Simulation summary

SrWO2N (Pmma); r2SCAN, from the optical spectrum; intraband plasma energy ħω_p 4.38 eV
MnCrN$_2$ (P4/mmm); r2SCAN; mass per unit volume 6.19 g/cm3; energy relative to competing phases 1 meV/atom; cohesive energy 4.80 eV/atom; total DOS at the Fermi energy 0.16 per eV per atom
NaAgZn$_4$Sc$_2$O$_8$ (P6$_3$/mmc); Boltzmann equation in r2SCAN; fractional contribution of intermode tunnelling to κ$_{ph}$ at T = 300 K from the phonon Boltzmann equation in r2SCAN 2.89 %; r2SCAN average phonon linewidth-to-frequency ratio at 300 K 1.4 %; κ$_l$,avg (300 K, phonon BTE, r2SCAN) 11.10 W/m·K
Na$_4$In$_3$AlTe$_8$ (Cc); r2SCAN+rVV10 with the gap of HSE06, with independent particles; film extinction coefficient at 248 nm 1.74; film n at 248 nm 2.88
Ba$_4$In$_2$Te$_2$Se$_5$ (P4/mbm); HSE06; computed E$_g$ (direct) 2.71 eV
FeSeS (Pmn21); HSE06; computed bandgap energy 1.86 eV
NaF$_3$ (P$\bar{3}$); r2SCAN; mass per unit volume 2.68 g/cm3; cohesive energy 2.41 eV/atom
AuAlTe$_2$ (I$\bar{4}$2d), temperature: 600, bands: hse06, carriers: electrons, doping: 19; AMSET without the carriers' screening of phonons (r2SCAN's bands fitted to HSE06's, with spin-orbit coupling); polar optical phonon (POP) fraction of intrinsic electron scattering at 600 K 94 %; Fröhlich scattering rate for electrons in the pristine material at 600 K 43.4 per ps; electrical conductivity at an electron concentration of 10¹⁹ cm⁻³ and 600 K (AMSET) 376 S/cm; thermoelectric power from AMSET for 10¹⁹ electrons/cm³ at 600 K -124 μV/K
Li$_3$PtGaGe (P3m1); r2SCAN; computed bandgap energy 0.00 eV
La$_3$AlO (Pm$\bar{3}$m); r2SCAN; E$_f$ -1.46 eV/atom
Ti$_5$Ge$_3$ (P6$_3$/mcm); r2SCAN; mass per unit volume 5.92 g/cm3; energy relative to competing phases -44 meV/atom; cohesive energy 5.13 eV/atom; total DOS at the Fermi energy 0.55 per eV per atom
MoB$_2$S$_4$ (P3); r2SCAN+rVV10; cell volume per atom 16.1 A^3/atom
CdBi$_4$ (P2$_1$/c); r2SCAN; bulk modulus B$_0$ 26 GPa
Ti$_2$InN (P6$_3$/mmc), spin-orbit: if heavy; linear response in r2SCAN; r2SCAN electron-phonon coupling constant λ including any spin-orbit correction 0.44
ZrZnGa$_4$Al$_{10}$ (P4/mmm); r2SCAN; bulk modulus B$_0$ 93 GPa
Li2SnWN4 (Pmn21); r2SCAN; modulus of rigidity (G) 47.9 GPa; Young's modulus 121 GPa
elpasolite Cs$_2$KCrF$_6$; HSE06; computed bandgap energy 5.96 eV
Ba$_4$RuO$_6$ (R$\bar{3}$c); r2SCAN; magnetic moment per atom 0.00 Bohr magnetons per atom
Ag4Sn (I4/m); r2SCAN+rVV10; spin polarization of the current (negative for minority spin) 0.00 %; √⟨v_F²⟩ 10.77 10⁵ m/s; lowest plasma frequency ω$_p$ along any direction 6.68 eV; resistivity–mean free path product 12.5 10⁻¹⁶ Ω m²; best-axis ρλ product 12.5 10⁻¹⁶ Ω m²; (ρλ)_max (worst axis) 12.6 10⁻¹⁶ Ω m²
TlPrTe$_2$ (R$\bar{3}$m), carriers: electrons; a model fitted to full electron-phonon transport (PBEsol, on bands fitted to HSE06's); maximum n-type power factor (direction-averaged, from a model fitted to full matrix elements) 18 μW/(cm K²)
KMoSbO5 (P21/c), (121) surface; r2SCAN+rVV10; γ$_{surf}$ 0.51 J/m2
La4MgW8O27 (P-3c1); r2SCANh; magnetic moment per atom 0.00 Bohr magnetons per atom
Rh$_2$HgZnIn$_4$ (P4$_2$/m); HSE06; magnetic moment per atom 0.00 Bohr magnetons per atom
Ta$_7$Nb$_{11}$Te$_{24}$ (Pm); rev-vdW-DF2; E$_f$ -0.38 eV/atom
Ba$_6$PbO$_8$ (Fm$\bar{3}$m); r2SCAN; magnetic moment per atom 0.00 Bohr magnetons per atom
CaPtSn$_2$O$_6$ (Cmmm), temperature: 300; Boltzmann equation in PET-MAD, on a structure that the potential relaxed and DFT didn't (remark: without scattering by electrons); b-axis lattice thermal conductivity at 300 K (machine-learned interatomic potential, phonon BTE) 15.00 W/m·K; c-axis lattice thermal conductivity at 300 K from the Boltzmann transport equation with a machine-learned potential 20.80 W/m·K
Ag$_2$Mg$_7$Cd$_4$I$_{18}$Br$_6$ (P312), (10$\bar{1}$1) surface plane; r2SCAN+rVV10; γ$_{surf}$ 0.23 J/m2
CaV4O11 (Cmcm); DD-r2SCANH; offset of the lowest direct gap above the band gap computed with DD-r²SCANH 0.03 eV
BiScO3 (R3c); r2SCAN+rVV10, without spin-orbit coupling, averaged at 300 K, over all directions; avg. m$_h$* 3.36 mₑ
6H-carborundum (P6$_3$mc); HSE06, of the electrons alone, at long wavelengths; optical birefringence 0.032; real part of the refractive index 2.538; vs lab value: size of the birefringence = 0.043 (6-layer polytype, at 589 nm, Thibault's sodium-light value), refractive index = 2.58 (6H)
Mg$_2$RuPtIn$_2$ (P4$_2$/nnm); r2SCAN; cell volume per atom 20.7 A^3/atom
Y$_6$BeI$_{12}$ (P$\bar{1}$); r2SCAN; mass per unit volume 4.54 g/cm3; energy relative to competing phases 77 meV/atom; cohesive energy 3.64 eV/atom